cubic Ag2O (disilver oxide) (Fm-3m, no. 225) by DFT (PBEsol) => atomic volume 15.1 Å³/atom [experiment: Ag2O (Pn-3m): volume 17.98 Å³/atom (diffraction)]
orthorhombic Ba1 Ca1 Cd1 O3 (Cmcm, no. 63) by r2SCAN0 => computed direct gap Eg,dir 4.490 eV